DFT results

DFT (r2SCAN) run on calcium dialuminate [#63] finished: bulk modulus K = 198 GPa; vs lab value: CaAl4O7 (C2/c): bulk modulus 123 GPa (single crystal, high-pressure synchrotron single-crystal X-ray diffraction)